Q: What does evGW0@PBEsol give for CB4Cl6O (R3m) (at 1 GPa)?
A: The calculated energy band gap is 6.87 eV.

As measured, Ba2CaB6O12 (R-3) has an optical gap of 6.97 eV (single crystal, UV transmission cutoff).
Q: What does r2SCANh give for Ba2CaB6O12 (R-3)?
A: The calculated energy band gap is 6.45 eV.

Q: What does PBEsol+D3 give for Ga2AlPAs2 (P3m1)?
A: The calculated energy band gap is 1.08 eV.

Task: estimate the PBE0 result for CdZnSeTe (R3m).
Answer: calculated energy band gap 1.43 eV

Task: estimate the DFT-HSE06 result for SrRu2Pb2 (I4/mmm).
Answer: calculated energy band gap 0.00 eV

Q: What does DFT-HSE06 give for Ni2AlIn (Pmma) (+1.2% shear strain between [010] and [100])?
A: The calculated energy band gap is 0.00 eV.

Task: estimate the DFT-HSE06 result for Ta2SnO6 (C2/m) (-0.8% biaxial strain in the (001) plane).
Answer: calculated energy band gap 3.18 eV

In the lab, unstrained WO3 (P21/c) shows a band gap of 2.7 eV (indirect).
Q: What does DD-RSH-CAM+SOC give for monoclinic WO3 (P21/c) (+1.5% biaxial strain in the (010) plane, other dimensions held)?
A: The calculated energy band gap is 3.20 eV.

Q: What does DFT-HSE06 give for BeMg3S4 (I-42m)?
A: The calculated energy band gap is 4.52 eV.

Task: estimate the DFT-r2SCAN result for TiIr2Ni (I-4m2).
Answer: calculated energy band gap 0.00 eV

Task: estimate the mTASK result for Zr2SOH2Br2 (Pm) (+3.6% shear strain between [100] and [010]).
Answer: calculated energy band gap 3.43 eV

Q: What does DFT-HSE06 give for CoSnO3 (R-3) (-3% uniaxial strain along [0001], other dimensions held)?
A: The calculated energy band gap is 2.75 eV.

Q: What does DFT (LDA) give for Co2FeSi (Fm-3m) (+3% uniaxial strain along [111])?
A: The calculated energy band gap is 0.00 eV.

Task: estimate the HSE06+D3(BJ) result for C14H12N2S4 (P-1).
Answer: calculated energy band gap 1.58 eV

Experimentally, SnO (P4/nmm) has a band gap of 0.7 eV.
Task: estimate the SOGGA result for SnO (P63mc).
Answer: calculated energy band gap 0.92 eV

Task: estimate the DFT-HSE06 result for Pd3ZnO6 (Cmmm) (-1.5% uniaxial strain along [010]).
Answer: calculated energy band gap 1.19 eV

As measured, unstrained ScCuO2 (3-layer polytype, R-3m) has an optical gap of 3.88 eV (powder, UV-vis absorption spectra).
Q: What does DFT-PBEsol give for delafossite ScCuO2 (R-3m) (+4.5% biaxial strain in the (11-20) plane)?
A: The calculated energy band gap is 1.96 eV.

Q: What does DFT-HSE06 give for Sc4SSe5 (C2/m) (remark: doubtful)?
A: The calculated energy band gap is 0.44 eV.

Q: What does DFT (LDA) give for C20H14F4O4 (P-1) (at 0.5 GPa)?
A: The calculated energy band gap is 2.32 eV.

Task: estimate the DFT (LDA) result for Ge20H46N2O2Zn2 (P-1).
Answer: calculated energy band gap 2.67 eV

Q: What does HSEsol give for Hf6Sn2As (P-62m)?
A: The calculated energy band gap is 0.00 eV.

Q: What does DFT-PBEsol give for WCo3Si5 (I-4m2) (+0.8% biaxial strain in the (001) plane)?
A: The calculated energy band gap is 0.00 eV.

When SrCuO2 (Cmcm) is measured, the optical gap is 1.42 eV (roughly, for light polarised along the Cu–O chains, at 300 K, by optical absorption and photoreflectance, on a single crystal).
Q: What does rMS-RPBEl give for orthorhombic SrCuO2 (-2.4% uniaxial strain along [001])?
A: The calculated energy band gap is 0.00 eV.

Task: estimate the DFT-HSE06 result for Sb2SeO6 (Ccce).
Answer: calculated energy band gap 2.50 eV

Task: estimate the rev-vdW-DF2 result for Hf2Zr2Se7Te (Pm) (+1.5% uniaxial strain along [100], other dimensions held).
Answer: calculated energy band gap 0.00 eV

Q: What does DFT-HSE06 give for SmPt2Zn2 (P4/mmm)?
A: The calculated energy band gap is 0.00 eV.

Q: What does DFT-HSE06 give for SrPb2N2 (P-3m1) (on the lattice of SrCa2N2)?
A: The calculated energy band gap is 0.45 eV.

Q: What does sX-LDA give for Hf3Ta2WN6 (P3m1)?
A: The calculated energy band gap is 0.00 eV.

Task: estimate the B3PW91 result for TlCaSbCl6 (P312) (on the lattice of CsCaSbCl6).
Answer: calculated energy band gap 4.51 eV

Q: What does DFT-HSE06 give for KAg3HgC6N6 (P312)?
A: The calculated energy band gap is 3.85 eV.

Q: What does GW (G0W0 from HSE06) give for Ge4SeTe3 (Cm)?
A: The calculated energy band gap is 0.53 eV.

In the lab, unstrained RuAl (Pm-3m) shows a band gap of 0 eV (metallic, no gap).
Task: estimate the PBEsol+SOC result for B2 RuAl (Pm-3m) (-1.6% biaxial strain in the (110) plane).
Answer: calculated energy band gap 0.00 eV